Within rev-vdW-DF2, Bi₂S₂Te (space group Immm, orthorhombic) (remark: without LO-TO splitting) is found to have a top optical phonon of 202 cm⁻¹.
HfRu₃N₄ (space group C2/m, monoclinic) was studied in PET-MAD-S 1.6 (machine-learned potential) (remark: without LO-TO splitting), where its top optical phonon equals 627 cm⁻¹.
zinc-blende HgSe (space group F-43m) was studied in rev-vdW-DF2 (remark: without LO-TO splitting), where its top optical phonon equals 115 cm⁻¹. In experiments on it, the highest zone-centre phonon is 133 cm⁻¹ (90 K, Raman scattering).
Within r²SCAN, D022 TaAl₃ (remark: without LO-TO splitting) is found to have a top optical phonon of 369 cm⁻¹.